First-principles data

formula, space group, case, functional, remark, result, expt.
O6 Ru1 Sn1 Sr2, P4/mmm, -, LDA, doubtful, cell volume per atom 12.5 Å^3/atom, -
Li2 Nb2 S7 Sr1, I4/mmm, -, MACE-MPA-0 (machine-learned potential), -, min. optical phonon freq. at Γ (imag. as negative) -138.4 cm^-1, -
Cd3 Mg3 S1 Se5, P3m1, -, LAK, doubtful: it includes the strain energy of another functional's geometry, formation energy per atom -1.15 eV per atom, -
Au1 Na1 Te1, P6_3/mmc, +0.5% [0001] uniaxial strain, vdW-DF, -, cell volume per atom 28.4 Å^3/atom, unstrained Au1 Na1 Te1 (P63/mmc): volume = 25.54 Å³/atom (diffraction)
Co1 Cu1 Ni1 Sn1, F-43m, -, GGA-PBE, -, calculated band gap 0.00 eV, -
ordered Ba0.5Sr0.5RuO3, P4/mmm, +2% [110] uniaxial strain, SevenNet-0 (machine-learned potential), -, cell volume per atom 13.1 Å^3/atom, -
S5 Se1 Zn6, P3m1, -, PET-MAD-S 1.6+D3(BJ) (machine-learned potential), -, formation energy per atom -1.02 eV per atom, -
alpha-Si3N4, P31c, -, GGA-PBEsol, -, electron effective mass m* 0.69 m_0, "Si3N4 (amorphous): electron mass = 0.5 m_e (film, approximate value)"
theta-tantalum nitride, P-6m2, +0.8% [1-100] uniaxial strain, MACE-MPA-0 (machine-learned potential), -, cell volume per atom 10.9 Å^3/atom, unstrained TaN (P-6m2): volume = 10.78 Å³/atom (diffraction)
In1 O6 Sc3, R3, -, mBJ, doubtful, direction-averaged hole mass mh (harmonic mean) 2.485 m_0, -
Al2 Ga1 N3, Immm, -1% (001) biaxial strain, SevenNet-l3i5+D3(BJ) (machine-learned potential), -, cell volume per atom 8.5 Å^3/atom, -
Cd2 H1 P1, P-6m2, under 6 GPa pressure, GGA-PBEsol, -, density of states within about 0.2 eV of the Fermi energy 0.088 states/eV per atom, -
ordered InP0.25Sb0.75, P3m1, using the In4AsSb3 cell parameters, PBE+D3(BJ), -, density of states within about 0.2 eV of the Fermi energy 0.059 states/eV per atom, -
Al5 Ga1 N6, Pm, -, GGA-PBEsol, doubtful, electron effective mass m* 0.37 m_0, -
Zn6GaAl3O12, Cm, -1% biaxial strain in the (001) plane, GGA-PBEsol, -, cell volume per atom 10.6 Å^3/atom, -
F1 H2 La1, P4/mmm, -, GGA-PBE, -, direction-averaged hole mass mh (harmonic mean) 0.583 m_0; G_VRH 12.85 GPa; Hill Young's modulus EH 34.59 GPa; single-crystal elastic constant C11 73.72 GPa; single-crystal elastic constant C12 5.45 GPa, -